r²SCAN run on cinnabar-type CdTe in P3221, on the lattice of HgTe finished: elastic stiffness c44 = 18.47 GPa, polycrystalline Poisson's ratio ν (Hill average) = 0.299, vL (polycrystal) = 3.151 km/s, polycrystalline transverse sound velocity = 1.689 km/s, θD from elastic constants = 175.4 K; vs experiment: unstrained CdTe (F-43m): Debye temperature = 160.8 K (from elastic constants, limit T to 0 K); unstrained CdTe (zincblende, F-43m): Poisson's ratio = 0.41, longitudinal speed of sound = 3.4 km/s (300 K), transverse speed of sound = 1.7 km/s (300 K)
MACE-MPA-0 (machine-learned potential) run on GaIn₂Sb₂As in P3m1 finished: elastic stiffness c44 = 16.70 GPa, polycrystalline Poisson's ratio ν (Hill average) = 0.308, Vickers hardness (empirical model) = 2.912 GPa, vL (polycrystal) = 3.617 km/s, polycrystalline transverse sound velocity = 1.904 km/s, θD from elastic constants = 199.3 K
PBE run on titanium nitride in Fm-3m, on the lattice of ZrN finished: elastic stiffness c44 = 122.4 GPa, polycrystalline Poisson's ratio ν (Hill average) = 0.148, vL (polycrystal) = 6.764 km/s, polycrystalline transverse sound velocity = 4.347 km/s, θD from elastic constants = 620.1 K; vs experiment: unstrained TiN (cubic, Fm-3m): Poisson's ratio = 0.19; unstrained TiN (rock-salt (B1), Fm-3m): Debye temperature = 636 K
MACE-MPA-0 (machine-learned potential) run on BAlP₂ in P-4m2 finished: elastic stiffness c44 = 56.02 GPa
PET-MAD-S 1.6 (machine-learned potential) run on InGaAlP₃ in P3m1, on the lattice of InGaAlAs3 finished: elastic stiffness c44 = 34.16 GPa, polycrystalline Poisson's ratio ν (Hill average) = 0.185, vL (polycrystal) = 5.353 km/s, polycrystalline transverse sound velocity = 3.328 km/s, θD from elastic constants = 375.0 K
SevenNet-0 (machine-learned potential) run on LuLaPCl in R3m finished: elastic stiffness c44 = 26.21 GPa, polycrystalline Poisson's ratio ν (Hill average) = 0.329, vL (polycrystal) = 3.697 km/s, polycrystalline transverse sound velocity = 1.867 km/s, θD from elastic constants = 215.2 K
SevenNet-l3i5 (machine-learned potential) run on ScCu2InO4 in P-3m1 finished: elastic stiffness c44 = 19.58 GPa, polycrystalline Poisson's ratio ν (Hill average) = 0.364, vL (polycrystal) = 5.741 km/s, polycrystalline transverse sound velocity = 2.658 km/s, θD from elastic constants = 373.3 K
PET-MAD-S 1.6 (machine-learned potential) run on Pb₃Si in P3m1 finished: elastic stiffness c44 = 11.88 GPa
r²SCAN+rVV10 run on ordered In₀.₅Ga₀.₅Sb in P3m1 (remark: doubtful) finished: elastic stiffness c44 = 21.42 GPa, polycrystalline Poisson's ratio ν (Hill average) = 0.286, Vickers hardness (empirical model) = 3.709 GPa, vL (polycrystal) = 3.816 km/s, polycrystalline transverse sound velocity = 2.088 km/s, θD from elastic constants = 219.4 K
GFN1-xTB (tight binding) run on InGa₅As₆ in R3 finished: elastic stiffness c44 = 21.07 GPa, polycrystalline Poisson's ratio ν (Hill average) = 0.298, Vickers hardness (empirical model) = 4.123 GPa, vL (polycrystal) = 4.262 km/s, polycrystalline transverse sound velocity = 2.285 km/s, θD from elastic constants = 262.8 K
PET-OMat-S (machine-learned potential) run on AgCuAl in P3m1 finished: elastic stiffness c44 = 32.86 GPa, polycrystalline Poisson's ratio ν (Hill average) = 0.364, vL (polycrystal) = 4.548 km/s, polycrystalline transverse sound velocity = 2.102 km/s, θD from elastic constants = 285.1 K
SevenNet-0 (machine-learned potential) run on La₂Fe₃AuSi₄ in P-4m2 (remark: not the ground state) finished: elastic stiffness c44 = 42.75 GPa
MACE-MPA-0 (machine-learned potential) run on Li₆BiAs in P4/mmm finished: elastic stiffness c44 = 44.44 GPa, polycrystalline Poisson's ratio ν (Hill average) = 0.172, vL (polycrystal) = 3.955 km/s, polycrystalline transverse sound velocity = 2.490 km/s, θD from elastic constants = 319.9 K
PET-OMAD-S (machine-learned potential) run on Hf3Si5C8 in P-4 finished: elastic stiffness c44 = 87.47 GPa, polycrystalline Poisson's ratio ν (Hill average) = 0.341, vL (polycrystal) = 6.412 km/s, polycrystalline transverse sound velocity = 3.152 km/s, θD from elastic constants = 457.4 K
PET-OMat-S (machine-learned potential) run on PbSi₂N₄ in I-42d finished: elastic stiffness c44 = 120.0 GPa, polycrystalline Poisson's ratio ν (Hill average) = 0.299, vL (polycrystal) = 6.688 km/s, polycrystalline transverse sound velocity = 3.580 km/s, θD from elastic constants = 519.0 K
PET-OMAD-S (machine-learned potential) run on SnGe₂C in P-6m2 finished: elastic stiffness c44 = 46.20 GPa
LDA run on fluorite-type LaH2 in Fm-3m finished: elastic stiffness c44 = 47.48 GPa, polycrystalline Poisson's ratio ν (Hill average) = 0.300, vL (polycrystal) = 4.549 km/s, polycrystalline transverse sound velocity = 2.429 km/s, θD from elastic constants = 332.8 K; vs experiment: Debye temperature = 348 K (calorimetric, low-temperature heat capacity)
WC run on cubic zirconium nitride finished: elastic stiffness c44 = 118.3 GPa, polycrystalline Poisson's ratio ν (Hill average) = 0.252, vL (polycrystal) = 8.022 km/s, polycrystalline transverse sound velocity = 4.619 km/s, θD from elastic constants = 668.4 K; vs experiment: C44 = 138 GPa (rock salt), Poisson's ratio = 0.25, Debye temperature = 515 K (B1, calorimetric, computed per mole of metal atoms only, low-temperature specific heat)
MACE-MPA-0 (machine-learned potential) run on HfMoN₂ in P-6m2 (remark: doubtful: it relaxed to a cell whose proportions differ from the given one's by over 8%) finished: elastic stiffness c44 = 87.97 GPa, polycrystalline Poisson's ratio ν (Hill average) = 0.322, vL (polycrystal) = 5.272 km/s, polycrystalline transverse sound velocity = 2.700 km/s, θD from elastic constants = 406.4 K
SevenNet-l3i5 (machine-learned potential) run on CoCu₅Sn₆ in R-3 finished: elastic stiffness c44 = 35.19 GPa, polycrystalline Poisson's ratio ν (Hill average) = 0.391, vL (polycrystal) = 3.608 km/s, polycrystalline transverse sound velocity = 1.525 km/s, θD from elastic constants = 193.0 K
PBEsol run on Heusler LiAg₂Sn in Fm-3m finished: elastic stiffness c44 = 47.28 GPa, free-carrier plasma energy averaged over all directions = 7.108 eV, direction-averaged ρλ = 11.87 10⁻¹⁶ Ω m², polycrystalline Poisson's ratio ν (Hill average) = 0.371
SevenNet-0 (machine-learned potential) run on W₃CrFe₈ in P3m1 finished: elastic stiffness c44 = 63.39 GPa
PET-OMat-S (machine-learned potential) run on titanium dioxide in P4₂/mnm, on the lattice of SnO2 finished: elastic stiffness c44 = 75.36 GPa, polycrystalline Poisson's ratio ν (Hill average) = 0.160, vL (polycrystal) = 6.957 km/s, polycrystalline transverse sound velocity = 4.426 km/s, θD from elastic constants = 622.1 K; vs experiment: unstrained TiO2 (P42/mnm): C44 = 124 GPa; unstrained TiO2 (rutile, P42/mnm): Poisson's ratio = 0.27, longitudinal speed of sound = 9.253 km/s (single crystal, 298 K, Hill average from single-crystal constants, ultrasonic pulse), transverse speed of sound = 5.15 km/s (polycrystal), Debye temperature = 758 K (single crystal, calorimetric, low-temperature limit, helium range)
GFN1-xTB (tight binding) run on ordered GaP₀.₅As₀.₂₅Sb₀.₂₅ in P-42m finished: elastic stiffness c44 = 36.81 GPa, polycrystalline Poisson's ratio ν (Hill average) = 0.297, Vickers hardness (empirical model) = 4.490 GPa, vL (polycrystal) = 4.741 km/s, polycrystalline transverse sound velocity = 2.547 km/s, θD from elastic constants = 292.1 K